strontium orthoplumbate (P21/m, no. 11), at the lattice parameters of Sr2GeO4
functional: hybrid DFT (HSE06)
calculated minimum direct band gap: 3.472 eV
experimental value: Sr2PbO4 (Pbam): optical gap 1.75 eV (roughly, at room temperature, by diffuse reflectance, on a powder)

LiYS2 (R3m, no. 160)
functional: rSCAN
calculated minimum direct band gap: 3.128 eV

aluminum monoxycarbide (R-3m, no. 166)
functional: DFT (PBEsol)
calculated minimum direct band gap: 0.614 eV

Mg3Cd2HgTe6 (P3m1, no. 156)
functional: hybrid DFT (HSE06)
calculated minimum direct band gap: 1.408 eV

TiGeO4 (I-4m2, no. 119)
functional: GW (G0W0@PBE)
calculated minimum direct band gap: 4.485 eV

Rb3NbO4 (Imm2, no. 44)
functional: hybrid DFT (HSE06)
calculated minimum direct band gap: 4.439 eV

CsRb3Se2 (P-4m2)
functional: DFT (PBEsol)
calculated minimum direct band gap: 1.798 eV

Ga2AlP2N (I-4m2)
functional: r2SCAN0
calculated minimum direct band gap: 2.430 eV